{"compound": "fluorite-type PtGa2", "method": "r2SCAN", "volume per atom [Å3/atom]": 17.4, "experiment": "volume = 17.21 Å³/atom (diffraction)"}
{"compound": "Pb6BeI14", "space_group": "R3, #146", "system": "without spin polarization", "method": "rev-vdW-DF2", "volume per atom [Å3/atom]": 42.2}
{"compound": "Ti2IrCuSn2", "space_group": "I-42d, #122", "method": "r2SCAN", "volume per atom [Å3/atom]": 18.8}
{"compound": "TiCr3B4", "space_group": "Cm, #8", "method": "r2SCAN", "volume per atom [Å3/atom]": 8.8}
{"compound": "Mg2Zr2Nb3B12", "space_group": "R-3m, #166", "method": "r2SCAN", "volume per atom [Å3/atom]": 10.3}
{"compound": "Gd5Ni3", "space_group": "P-1, #2", "method": "r2SCAN", "volume per atom [Å3/atom]": 23.5}
{"compound": "alpha-WSi2", "method": "r2SCAN", "volume per atom [Å3/atom]": 13.4, "experiment": "volume = 13.48 Å³/atom (diffraction)"}
{"compound": "CsKSi2H6", "space_group": "R-3m", "method": "r2SCAN", "volume per atom [Å3/atom]": 20.9}
{"compound": "TaWSi4", "space_group": "F222", "method": "r2SCAN", "volume per atom [Å3/atom]": 13.9}
{"compound": "Hf2CS2", "space_group": "R-3m, #166", "method": "r2SCAN", "volume per atom [Å3/atom]": 18.1}
{"compound": "VRh", "space_group": "Cmmm", "method": "r2SCAN+rVV10", "volume per atom [Å3/atom]": 13.3, "experiment": "VRh (P4/mmm): volume = 13.58 Å³/atom (diffraction)"}
{"compound": "MgAgAs-type ErNiSb", "method": "r2SCAN", "volume per atom [Å3/atom]": 20.5, "experiment": "volume = 20.55 Å³/atom (diffraction)"}